| Compound | Symmetry | Case | measured | Functional | Remark | Result |
|---|---|---|---|---|---|---|
| rutile (titanium(IV) oxide) | - | +3.6% (001) biaxial strain | unstrained TiO2 (rutile, P42/mnm): smallest direct gap 3.2 eV | GW (G0W0 from PBE) | - | calculated direct band gap 3.283 eV |
| NiAs-type chromium monoantimonide | - | - | volume 19.88 Å³/atom (diffraction) | PBEsol | - | volume 19.4 Å3/atom |
| PbMg₃F₈ | Pm3̄m | - | - | LDA (VWN) | - | CBM effective mass 0.77 m_0 |
| GeWTe8 | P422 | - | - | revPBE | doubtful: it includes the strain energy of another functional's geometry | ΔH_f 0.14 eV/atom |
| In4N2PSb | Cm | +1% biaxial strain in the (001) plane | - | LDA | - | volume 21.8 Å3/atom |
| cubic strontium titanium trioxide | - | - | smallest direct gap 3.75 eV (cubic perovskite) | GW (G0W0 from LDA) | - | calculated direct band gap 3.760 eV |
| InScO₂Se | P2/m | - | - | HSEsol | doubtful: the step to a band edge, which was taken from another method's bands, may not hold here | calculated E_g 0.00 eV |
| GaInCu₂O₄ | P3̄m1 | - | - | PBEsol | - | polycrystalline shear modulus in the Voigt-Reuss-Hill approximation 43.56 GPa; Young's modulus (Voigt–Reuss–Hill average) 118.8 GPa; elastic modulus C11 188.0 GPa; elastic modulus C12 86.43 GPa; elastic modulus C13 110.8 GPa |
| AlAgGe | F4̄3m | - | - | r2SCAN | without LO-TO splitting | highest-frequency Γ mode without LO–TO splitting 226 cm-1 |
| Cd₆Mo | Fm3̄m | - | - | vdW-DF | - | maximum local spin moment 0.115 μB |
| MoSe₂ (molybdenum(IV) selenide) | - | atomically thin sheet, in-plane uniaxial ε = +1%, ⊥ shortest lattice translation | - | PBEsol | - | electron affinity χ 3.85 eV |
| Zn4Si3GeN8 | P1 | - | - | PBEsol | - | CBM effective mass 0.30 m_0 |
| VHfB₂ | Pmn2₁ | +2.25% shear, axes [001] and [010] | - | PET-OMAD-S (machine-learned potential) | - | E_strain 2.914 meV atom⁻¹; shear component of the stress tensor 3.871 GPa |
| BaPbZr2O6 | Pmm2 | - | - | r2SCAN | - | calculated E_g 3.90 eV |
| gamma-nickel | - | +1.6% uniaxial strain parallel to [001] | unstrained Ni (Fm-3m): saturation moment per atom 0.606 μB (at absolute zero) | SCAN | - | total magnetic moment per atom 0.74 μ_B/atom |
| Fe2O3 | R-3c | - | ordered moment 5 μB (α, corundum, for Fe, approximate, neutron diffraction) | PBE | - | DOS within ~0.2 eV of E_F 0.785 states/eV per atom; spin polarization around the Fermi energy -98.66 %; maximum local spin moment 0.864 μB |
| Ga₃InAs₄ | Pm | - | - | SevenNet-0+D3(BJ) (machine-learned potential) | - | volume 24.2 Å3/atom |
| GaInS₃ | R3̄ | - | - | MACE-MPA-0 (machine-learned potential) | - | ΔH_f -0.49 eV/atom |
| Sn₃Ga | Fm3̄m | - | - | r2SCAN | - | DOS within ~0.2 eV of E_F 0.618 states/eV per atom |
| Zn₃Mg₂O₅ | R3m | -3% (101̄0) biaxial strain | - | rigid-ion Morse (force field) | - | E_strain 10.97 meV atom⁻¹; half-trace of the in-plane stress tensor (compression negative) -4.868 GPa |
| Ni₄PtCo₂Fe | P4mm | - | - | MACE-MPA-0 (machine-learned potential) | - | lowest optical phonon frequency at Γ (imaginary shown as negative) 113.1 cm-1 |
| HgZn2Sn | F-43m | - | - | PET-OMat-S (machine-learned potential) | - | lowest optical phonon frequency at Γ (imaginary shown as negative) 30.70 cm-1 |
| Al₂PAs | P3m1 | - | - | PBE | without LO-TO splitting | highest-frequency Γ mode without LO–TO splitting 404 cm-1 |
| HInO2 | Pmn21 | - | volume 9.80 Å³/atom (diffraction) | PBEsol | - | volume 9.9 Å3/atom |
| Co₃IrGeSi₃ | R3 | at 7.5 GPa | - | r2SCAN | - | calculated E_g 0.00 eV |
| Li3Co2VO6 | C2/m | -1% uniaxial strain along [010] | - | PBEsol | - | maximum local spin moment 1.504 μB; E_strain 0.860 meV atom⁻¹; uniaxial stress (tension positive) -3.108 GPa |
| GaScIn₂O₆ | P6̄m2 | - | - | HSE06 | - | calculated E_g 3.53 eV |
| ZnPbO2 | P4mm | - | - | LDA | doubtful: it includes the strain energy of another functional's geometry | ΔH_f -1.25 eV/atom |
| ZrTaN2 | P-3m1 | - | - | r2SCAN | doubtful: it includes the strain energy of another functional's geometry | ΔH_f -1.26 eV/atom |
| NbZrCSi | R3m | - | - | SevenNet-l3i5 (machine-learned potential) | - | ΔH_f -0.71 eV/atom |
| SnGeSb₄Te₈ | P2/m | -0.75% uniaxial strain parallel to [100] | - | rev-vdW-DF2 | - | E_strain 0.303 meV atom⁻¹; uniaxial stress (tension positive) -0.396 GPa |
| Mo₃WS₈ | P6̄m2 | - | - | HSE06 | - | calculated direct band gap 1.956 eV |